[DFT-HSE06] hexagonal PdZr3Hf3Sb2 [P-62m, hexagonal], biaxial ε∥ = +1.5%, (0001) plane: density of states within about 0.2 eV of the Fermi level = 0.373 states/eV per atom
[DFT-r2SCAN] monoclinic Be3Hg2Se3Te2 [Cm, monoclinic], uniaxial strain ε = -1% along [010]: volume = 23.6 Å³ per atom
[DFT-PBEsol] U2Hf [P6/mmm]: lowest optical phonon at the zone centre (negative if imaginary) = 100.1 cm⁻¹
[r2SCAN+D3(BJ)] monoclinic C6H4BrNO [P21, monoclinic], under an applied pressure of 2 GPa: lowest optical phonon at the zone centre (negative if imaginary) = 55.39 cm⁻¹
[BEEF-vdW] cubic CdRuBa2O6 [Fm-3m, cubic]: magnetic moment = 0.20 μB per atom
[rVV10] monoclinic C4H9AsO4S [Pc, monoclinic]: formation energy = -0.46 eV per atom
[DFT-HSE06] monoclinic ordered AlAs0.25Sb0.75 [Cm, monoclinic], lattice fixed to that of Al4PSb3: calculated band gap = 1.15 eV
[HISS] cubic InPdTi6 [Pm-3, cubic], under an applied pressure of 1.5 GPa: volume = 16.6 Å³ per atom
[DFT-PBEsol] cubic IrTa [Pm-3m, cubic]: density of states within about 0.2 eV of the Fermi level = 1.306 states/eV per atom, mean Fermi velocity = 4.887 10⁵ m/s
[PET-OMat-S (machine-learned potential)] MoV2N [P4/nmm]: bulk modulus = 239 GPa
[DFT-PBEsol] cubic perovskite YbKF3 [Pm-3m, cubic] (remark: doubtful): hole mass (harmonic mean over directions) = 1.169 m_e
[DFT-r2SCAN] Zr3O [R-3c], +1% biaxial strain in the (11-20) plane: volume = 18.2 Å³ per atom; vs lab value: unstrained Zr3O (R-3c): volume 17.83 Å³/atom (diffraction)
[MS0] UNi2In [Fm-3m]: volume = 16.1 Å³ per atom
[DFT-r2SCAN] cubic ordered In0.5Ga0.5As [Fd-3m, cubic]: density = 6.632 g/cm³, mean distance to the nearest neighbour = 2.718 Å, lattice constant a = 11.02 Å
[DFT-r2SCAN] RuCo3Ni2 [Amm2]: longitudinal speed of sound in a polycrystal = 6.079 km/s, transverse speed of sound in a polycrystal = 3.187 km/s, elastic Debye temperature = 473.8 K
[DFT-HSE06] rhombohedral Ag3AsO4 [R3c, rhombohedral] (remark: doubtful): volume = 14.8 Å³ per atom; vs lab value: Ag3AsO4 (P-43n): volume 14.31 Å³/atom (diffraction)